Calculated properties

Calculations on rhombohedral ordered Cd0.5Zn0.5Se in R3m, no. 160 (-1% (0001) biaxial strain) with LDA (remark: without LO-TO splitting) yield a maximum zone-center phonon frequency (no LO-TO splitting) of 222 1/cm.
With MACE-MPA-0 (machine-learned potential), we obtain for Li2PtPdZn4 in R-3m (remark: without LO-TO splitting) a maximum zone-center phonon frequency (no LO-TO splitting) of 347 1/cm.
Calculations on a nanosheet of Ge2P2Te with LDA (remark: without LO-TO splitting) yield a maximum zone-center phonon frequency (no LO-TO splitting) of 375 1/cm.
With SevenNet-0 (machine-learned potential), we obtain for tetragonal Zn4ScLiGe4 in P4mm, no. 99 (remark: without LO-TO splitting) a maximum zone-center phonon frequency (no LO-TO splitting) of 284 1/cm.
Calculations on tetragonal InSc2N3 in I4/mmm, no. 139 (-1.5% (001) biaxial strain) with PBE (remark: without LO-TO splitting) yield a maximum zone-center phonon frequency (no LO-TO splitting) of 550 1/cm.
With PBE+D3(BJ), we obtain for Ga2AsBi in P-4m2 (-2.25% biaxial strain in the (110) plane) (remark: without LO-TO splitting) a maximum zone-center phonon frequency (no LO-TO splitting) of 240 1/cm.
With GFN1-xTB (tight binding), we obtain for hcp Cu (+2.4% (11-20) biaxial strain) (remark: without LO-TO splitting) a maximum zone-center phonon frequency (no LO-TO splitting) of 131 1/cm.
With PBE, we obtain for trigonal ordered Cd0.5Hg0.5S in P3m1, no. 156 (remark: without LO-TO splitting) a maximum zone-center phonon frequency (no LO-TO splitting) of 273 1/cm.
With PBE, we obtain for orthorhombic ordered Sn0.5Ge0.5 in Fmmm, no. 69 (remark: without LO-TO splitting) a maximum zone-center phonon frequency (no LO-TO splitting) of 192 1/cm.
With PBEsol, we obtain for NaI in Fm-3m (remark: without LO-TO splitting) a maximum zone-center phonon frequency (no LO-TO splitting) of 121 1/cm. In experiments on NaI (Fm-3m), the highest zone-centre phonon is 115 cm⁻¹ (film, far-infrared transmission).
With PBE, we obtain for trigonal ordered Mg0.5Zn0.5S0.5Se0.5 in P3m1, no. 156 (+2% (0001) biaxial strain) (remark: without LO-TO splitting) a maximum zone-center phonon frequency (no LO-TO splitting) of 325 1/cm.
With rigid-ion Morse (force field), we obtain for orthorhombic ZrSiO4 in Cmmm, no. 65 (at 3 GPa) (remark: without LO-TO splitting) a maximum zone-center phonon frequency (no LO-TO splitting) of 994 1/cm. Experimentally, ZrSiO4 (zircon, tetragonal, I41/amd) at ambient pressure has a highest zone-centre phonon of 1008 cm⁻¹ (Raman spectroscopy).
Calculations on CdHg2Zn2Te5 in Imm2 (+0.75% uniaxial strain along [100]) with Stillinger-Weber (force field) (remark: without LO-TO splitting) yield a maximum zone-center phonon frequency (no LO-TO splitting) of 267 1/cm.
With PET-OMat-S (machine-learned potential), we obtain for orthorhombic NiCoPtSi6 in Imm2, no. 44 (remark: without LO-TO splitting) a maximum zone-center phonon frequency (no LO-TO splitting) of 402 1/cm.
With MACE-MPA-0 (machine-learned potential), we obtain for tetragonal In2Zr3La3C2 in P-4m2, no. 115 (remark: without LO-TO splitting) a maximum zone-center phonon frequency (no LO-TO splitting) of 443 1/cm.
Calculations on hexagonal GaIn2ScO6 in P-6m2, no. 187 with r2SCAN (remark: without LO-TO splitting) yield a maximum zone-center phonon frequency (no LO-TO splitting) of 669 1/cm.
Calculations on zinc-blende ZnTe with PBE+D3 (remark: without LO-TO splitting) yield a maximum zone-center phonon frequency (no LO-TO splitting) of 180 1/cm. In experiments on it, the highest zone-centre phonon is 177 cm⁻¹ (zinc blende, single crystal, 300 K, off-resonance Raman).
Calculations on tetragonal NaCsTe in P4/nmm, no. 129 with PBEsol (remark: without LO-TO splitting) yield a maximum zone-center phonon frequency (no LO-TO splitting) of 171 1/cm.
Calculations on GeBi2SeTe3 in Imm2 with PET-OMAD-S (machine-learned potential) (remark: without LO-TO splitting) yield a maximum zone-center phonon frequency (no LO-TO splitting) of 202 1/cm.
Calculations on tetragonal ordered Mg0.25Zn0.75O in I-42m, no. 121 with PET-OMat-S+D3(BJ) (machine-learned potential) (remark: without LO-TO splitting) yield a maximum zone-center phonon frequency (no LO-TO splitting) of 539 1/cm.
With MACE-MPA-0 (machine-learned potential), we obtain for tetragonal Ag3Rh3Sb2 in P4mm, no. 99 (remark: without LO-TO splitting) a maximum zone-center phonon frequency (no LO-TO splitting) of 175 1/cm.
Calculations on monoclinic Sc2Sn2Se5 in Cm, no. 8 with PET-OMat-S (machine-learned potential) (remark: without LO-TO splitting) yield a maximum zone-center phonon frequency (no LO-TO splitting) of 231 1/cm.
Calculations on tetragonal ordered GaP0.25As0.5Sb0.25 in I-42m, no. 121 (at the lattice parameters of In4PAs2Sb) with PET-OMAD-S (machine-learned potential) (remark: without LO-TO splitting) yield a maximum zone-center phonon frequency (no LO-TO splitting) of 251 1/cm.
With LDA, we obtain for orthorhombic ordered HfSi0.5Ge0.5 in Pmmm, no. 47 (remark: without LO-TO splitting) a maximum zone-center phonon frequency (no LO-TO splitting) of 323 1/cm.
With PBEsol, we obtain for zinc-blende BAs (-2.4% (001) biaxial strain) (remark: without LO-TO splitting) a maximum zone-center phonon frequency (no LO-TO splitting) of 720 1/cm. Experiment gives unstrained BAs (zinc blende, F-43m) a highest zone-centre phonon of 698 cm⁻¹ (single crystal, 294 K, Raman spectroscopy).
Calculations on trigonal Al3Ag2 in P-3m1, no. 164 with r2SCAN (remark: without LO-TO splitting) yield a maximum zone-center phonon frequency (no LO-TO splitting) of 299 1/cm.
Calculations on CrC in P-6m2 (on the lattice of WC) with MACE-MPA-0 (machine-learned potential) (remark: without LO-TO splitting) yield a maximum zone-center phonon frequency (no LO-TO splitting) of 242 1/cm.
Calculations on CuBiAsCl in R3m with MACE-MPA-0+D3(BJ) (machine-learned potential) (remark: without LO-TO splitting) yield a maximum zone-center phonon frequency (no LO-TO splitting) of 208 1/cm.
With PET-OMat-S (machine-learned potential), we obtain for hcp Ta in P63/mmc (remark: without LO-TO splitting) a maximum zone-center phonon frequency (no LO-TO splitting) of 181 1/cm.
Calculations on rhombohedral Ni2CoRuSi8 in R3m, no. 160 with SevenNet-0 (machine-learned potential) (remark: without LO-TO splitting) yield a maximum zone-center phonon frequency (no LO-TO splitting) of 376 1/cm.
Calculations on monoclinic ordered AlP0.25As0.25Sb0.5 in Cm, no. 8 with PBE+D3(BJ) (remark: without LO-TO splitting) yield a maximum zone-center phonon frequency (no LO-TO splitting) of 415 1/cm.
With PBEsol, we obtain for CuAu-I ordered InGaAs2 in P-4m2 (-0.8% biaxial strain in the (001) plane) (remark: without LO-TO splitting) a maximum zone-center phonon frequency (no LO-TO splitting) of 242 1/cm.